r2SCAN+rVV10 predicts that NiN₄H₆O₄ (C2/m) (pressure: 6 GPa) has an average electron effective mass of 1.29 m_0.
SCAN+rVV10 gives PtTaSe₃Te (Cm) an E_form of -0.50 eV/atom.
HLE16 gives Mn2GeBr6 (P-31c) a largest single-site spin moment (m_max) of 4.637 μ_B.
MACE-MPA-0 (machine-learned potential) predicts that Ta₂CN (P4/mmm) has an E_form of -0.79 eV/atom.
r2SCAN meta-GGA predicts that Co₅Ti (Cm) (remark: doubtful: it includes the strain energy of another functional's geometry) has an E_form of 0.02 eV/atom.
HSE06+D3 gives C₄H₁₀N₂O₄ (P2₁2₁2₁) ((001)-plane biaxial strain: -0.5%) an average electron effective mass of 2.99 m_0.
DFT-LDA gives Bi₂Ru (Pnnm) an E_form of 0.10 eV/atom.
optB88-vdW gives Y₂La₄Ge₃Se₃ (C2/m) (remark: doubtful: it includes the strain energy of another functional's geometry) an E_form of -1.47 eV/atom.
HSE06 hybrid DFT gives InHgAs (C2/m) (+2.4% [001] uniaxial strain) a density of electronic states g(E) within roughly 0.2 eV on either side of the Fermi level of 0.316 states/eV per atom.
PET-OMat-S (machine-learned potential) gives Co₂PtW₂Si₄ (P3m1) an elastic constant C44 of 32.48 GPa, a Hill-averaged Poisson ratio of 0.410, a polycrystalline longitudinal sound velocity of 4.832 km s⁻¹, a transverse sound velocity vt of the polycrystalline aggregate of 1.891 km s⁻¹ and an elastic-constant Debye temperature TD of 259.4 K.
HSE06 hybrid DFT predicts that NiCoFe₁₀ (P1̄) has a theoretical energy gap of 0.00 eV.
r2SCAN meta-GGA predicts that SnZn₂PbTe₄ (Pmmm) (remark: doubtful: the average over energy may be far from the value at the Fermi level itself, and can even change the other way) has a density of electronic states g(E) within roughly 0.2 eV on either side of the Fermi level of 0.231 states/eV per atom.
PET-OMat-S (machine-learned potential) gives ZnAu₅ (P6̄2m) (remark: without LO-TO splitting) a top zone-centre optical mode of 141 cm⁻¹.
r2SCAN meta-GGA gives SnBaCl₄ (P4/mmm) an atomic volume of 30.0 Å³ per atom.
HSE06 hybrid DFT gives Ca₂GeO₄ (I4/mmm) (pressure: 16 GPa) an atomic volume of 10.7 Å³ per atom. Measurements on Ca2GeO4 (Pnma) at ambient pressure find a volume of 14.46 Å³/atom (295 K, diffraction).
HSE06 hybrid DFT predicts that ZnRu₂Nb (Fm3̄m) has a density of electronic states g(E) within roughly 0.2 eV on either side of the Fermi level of 0.579 states/eV per atom and a Fermi-surface average of vF of 5.179 10⁵ m/s.
r2SCAN+rVV10 gives ordered Sn₀.₅Ge₀.₅Se (Pm) (-0.75% [010] uniaxial strain) a unit-cell parameter a of 9.169 angstrom, a b lattice parameter of 3.939 angstrom, a cell parameter along the c axis of 11.31 angstrom, a crystal density of 5.680 g/cc, a mean nearest-neighbour distance of 2.629 angstrom and a minimum first-shell distance around Se of 2.545 angstrom.
MACE-MPA-0 (machine-learned potential) predicts that MnSiAl2 (I4/mmm) has an incompressibility of 110 GPa.
GAM gives GaCr₃C₂ (P6₃/mmc) an E_form of 0.24 eV/atom.
PET-OMAD-S+D3(BJ) (machine-learned potential) predicts that C₂₄H₁₈N₆ (P1̄) (pressure: 0.5 GPa) (remark: without LO-TO splitting) has a top zone-centre optical mode of 3108 cm⁻¹.
DFT (PBEsol) gives Sc3Cu4Si4 (Immm) an E_form of -0.68 eV/atom.
LAK predicts that SnHgSTe (P4/mmm) has a density of electronic states g(E) within roughly 0.2 eV on either side of the Fermi level of 0.256 states/eV per atom and a Fermi-surface average of vF of 7.866 10⁵ m/s.
DFT (PBEsol) gives AuRhS2 (P2/c) (on the lattice of AuCoS2) a theoretical energy gap of 0.00 eV.
r2SCAN+D3(BJ)-ATM predicts that C₁₀H₈Cl₂AgI₂N₂ (P1̄) ((001)-plane biaxial strain: -2.4%) has an atomic volume of 13.4 Å³ per atom.
r2SCAN meta-GGA gives Al₂Ga₃As₂Sb₃ (I4̄m2) an E_form of -0.32 eV/atom.
vdW-DF3-opt2 gives zircon-type VScO₄ (I4₁/amd) (-1.2% [001] uniaxial strain) a strain energy Es of 1.356 meV per atom and a uniaxial stress (tension positive) of -3.013 GPa.
DFT (PBEsol) predicts that La2PdZnO6 (R-3) has an E_form of -2.29 eV/atom.
vdW-DF2 gives CoRuMn₁₄ (P4/mmm) (remark: doubtful: it includes the strain energy of another functional's geometry) an E_form of 0.14 eV/atom.
rev-vdW-DF2 predicts that CoBa₂O₂Cl₂ (I4/mmm) has an E_form of -2.27 eV/atom.
DFT (PBEsol) gives Zn₅Pd₂Ba (Immm) an atomic volume of 18.7 Å³ per atom.
DFT-LDA gives PtCo₂Fe₉ (P4/mmm) a density of electronic states g(E) within roughly 0.4 eV on either side of the Fermi level of 0.975 states/eV per atom, a spin polarization ratio near the Fermi energy of -15.29 %, a VRH shear modulus G of 96.58 GPa, an aggregate Young's modulus Y (VRH) of 254.0 GPa, an elastic constant C11 of 367.2 GPa and an elastic constant C12 of 104.2 GPa.
rVV10 predicts that C₄H₁₀Se (P1) has a directional harmonic mean hole mass ⟨1/mh*⟩⁻¹ of 4.894 m_0.